crystal, symmetry, case, theory, remark, result, expt.
CeAg2As2, No. 164, "under biaxial strain of -1.5% in the (10-10) plane, other dimensions fixed", PET-OMat-S+D3(BJ) (machine-learned potential), -, "energy relative to the unstrained cell 6.333 meV/atom; mean in-plane stress, positive in tension -3.298 GPa", -
PbSrCl4, No. 129, -, PET-MAD-S 1.6+D3(BJ) (machine-learned potential), -, lowest optical phonon at the zone centre (negative if imaginary) -58.25 cm⁻¹, -
Al2YN3, No. 164, -, PBE, -, density 4.865 g/cm³; mean distance to the nearest neighbour 2.154 Å; lattice constant a 3.106 Å; lattice constant c 7.554 Å; mean distance from the Al site to its 6 nearest neighbours 2.126 Å, -
B2 CuTi, -, -, revTPSS, doubtful: it includes the strain energy of another functional's geometry, formation energy -0.05 eV/atom, "CuTi (P4/nmm): formation enthalpy -19.2 kJ/mol (powder, high-temperature calorimetry)"
antimony telluride, No. 166, -, rev-vdW-DF2, -, volume 32.7 Å³/atom, volume 31.24 Å³/atom (diffraction)
W2SeTe3, -, nanosheet, r²SCAN, doubtful, electron affinity 3.57 eV, -
CdPSe3, -, "nanosheet, isotropic in-plane strain of +2%", r²SCAN, doubtful, ionization potential 6.02 eV, -
InGa2N3, Imm2, -, GW (G₀W₀@PBEsol), -, computed smallest direct gap 1.227 eV, -